First-principles data

PET-MAD-S 1.6 (machine-learned potential) run on InGa3Al2P2As4 [P1, No. 1] finished: bulk modulus = 67 GPa
PET-OMat-S (machine-learned potential) run on Fe14CoPd [Pm-3m, No. 221] finished: bulk modulus = 152 GPa
PET-OMat-S (machine-learned potential) run on Y2Hf2Zr3Ti [Fmm2] finished: bulk modulus = 73 GPa
DFT (PBEsol) run on Mg3SiGe2N6 [P31m, No. 157] finished: bulk modulus = 145 GPa
DFT (PBEsol) run on In3Al2P2As3 [R3m, No. 160] finished: bulk modulus = 66 GPa
SevenNet-l3i5 (machine-learned potential) run on IrCo2Ni2Al5 [R3m, No. 160] finished: bulk modulus = 179 GPa
r2SCAN meta-GGA run on Ta6CN2 [P312, No. 149] finished: bulk modulus = 296 GPa
PET-OMAD-S+D3(BJ) (machine-learned potential) run on ordered Bi4Te1.5Se1.5 [C2/m, No. 12] finished: bulk modulus = 48 GPa
SevenNet-0 (machine-learned potential) run on Y2InGaAl2N6 [P1, No. 1] finished: bulk modulus = 143 GPa
MACE-MPA-0 (machine-learned potential) run on Ta4NbVC2N4 [P3m1, No. 156] finished: bulk modulus = 320 GPa
PET-OMat-S (machine-learned potential) run on InZnSiN3 [Cc, No. 9] finished: bulk modulus = 157 GPa
DFT (PBEsol) run on tellurium [Pm-3m, No. 221] finished: bulk modulus = 59 GPa; vs experiment: Te (P3121): bulk modulus 23 GPa (measurement temperature between 1 and 300 K)
DFT (PBE) run on NaCl-type hafnium carbide finished: bulk modulus = 240 GPa; vs experiment: bulk modulus 242 GPa (room-temperature experiment of Brown et al. 1966)
PET-OMat-S (machine-learned potential) run on PbGe4C5 [R3m, No. 160] finished: bulk modulus = 139 GPa
PET-OMat-S (machine-learned potential) run on MnFeGe4 [I422, No. 97] finished: bulk modulus = 105 GPa
PET-MAD-S 1.6 (machine-learned potential) run on Y2Sc3InAl2N8 [Pm, No. 6] finished: bulk modulus = 188 GPa
DFT (PBEsol) run on LuScSi2O7 [C2, No. 5] finished: bulk modulus = 157 GPa
r2SCAN+D3(BJ) run on ZnScGaO4 [Imma, No. 74] finished: bulk modulus = 180 GPa
SevenNet-0 (machine-learned potential) run on InGa2Al2N5 [Cm, No. 8] finished: bulk modulus = 174 GPa
PBE+D3(BJ) run on K2AlInTe4 [I-42m, No. 121] finished: bulk modulus = 22 GPa
rigid-ion Morse (force field) run on cubic SrTiO3 [Pm-3m] finished: bulk modulus = 169 GPa; vs experiment: bulk modulus 174.1 GPa (perovskite, cubic, 298 K, adiabatic, from single-crystal elastic constants, ultrasonic pulse)
DFT (PBEsol) run on zincblende gallium arsenide finished: bulk modulus = 69 GPa; vs experiment: bulk modulus 78.4 GPa (zincblende)
PET-OMat-S (machine-learned potential) run on Ag4WO4 [I4/mmm, No. 139] finished: bulk modulus = 95 GPa
MACE-MPA-0 (machine-learned potential) run on CoPdNiSi6 [Imm2] finished: bulk modulus = 156 GPa
MACE-MPA-0 (machine-learned potential) run on GdYN2 [P4/mmm, No. 123] finished: bulk modulus = 161 GPa
MACE-MPA-0+D3(BJ) (machine-learned potential) run on ordered W0.5Mo0.5Te2 [Cm, No. 8] finished: bulk modulus = 39 GPa
DFT (PBE) run on InGaO3 [R3m, No. 160] finished: bulk modulus = 168 GPa
PET-OMat-S (machine-learned potential) run on WMoSi4 [P21/m] finished: bulk modulus = 209 GPa
MACE-MPA-0 (machine-learned potential) run on ordered Zr0.5Ti0.5Cu [P4/mmm, No. 123] finished: bulk modulus = 106 GPa
DFT (PBEsol) run on GeSi2C2Sn [Imm2, No. 44] finished: bulk modulus = 121 GPa
MACE-MPA-0+D3(BJ) (machine-learned potential) run on RbNaS3 [Cmc21, No. 36] finished: bulk modulus = 21 GPa
DFT (PBEsol) run on NaLiSi4N6 [Cm] finished: bulk modulus = 174 GPa